First-principles data

## trigonal VMo₂Si₃C₆ (P3m1), +2% [11̄00] uniaxial strain
mBEEF results
volume: 11.3 Å³/atom

## 1T-NbS₂, +1% [112̄0] uniaxial strain
rev-vdW-DF2 results
volume: 19.0 Å³/atom

## orthorhombic calcium copper oxide (Ca₂CuO₃) (Immm), at p = 15 GPa
WC results
volume: 11.1 Å³/atom
measured: Ca2CuO3 (Immm) at ambient pressure: volume 12.56 Å³/atom (diffraction)

## TiCr2B4 (Immm)
MACE-MPA-0 (machine-learned potential) results
volume: 8.4 Å³/atom

## MnB2 (Pmmn)
PET-OMat-S (machine-learned potential) results
volume: 7.7 Å³/atom
measured: MnB2 (P6/mmm): volume 7.92 Å³/atom (diffraction)

## triclinic C₄H₂₀Cl₆Ir₂O₆ (P1̄), biaxial ε∥ = -0.8%, (001) plane
r2SCAN+D3(BJ) results
volume: 10.9 Å³/atom

## monoclinic lanthanum zirconium oxide (La₂Zr₂O₇) (C2/m)
SevenNet-l3i5 (machine-learned potential) results
volume: 18.7 Å³/atom
measured: La2Zr2O7 (Fd-3m): volume 14.35 Å³/atom (diffraction)

## matlockite-type BaFI (P4/nmm)
GGA-PBEsol results
volume: 28.0 Å³/atom
measured: volume 28.74 Å³/atom (diffraction)

## tetragonal lanthanum iridium palladium antimonide (LaIrPdSb₂) (P4/nmm), -1.5% [001] uniaxial strain
GGA-PBEsol results
volume: 21.8 Å³/atom

## Cs4IrS4 (C2/m)
GGA-PBEsol results
remark: not the ground state
volume: 34.2 Å³/atom

## cubic barium magnesium molybdenum oxide (Ba₂MgMoO₆) (Fm3̄m)
PET-OMat-S+D3(BJ) (machine-learned potential) results
volume: 13.4 Å³/atom

## CsCrTe2 (R3m), at 1.5 GPa
SCAN results
volume: 31.2 Å³/atom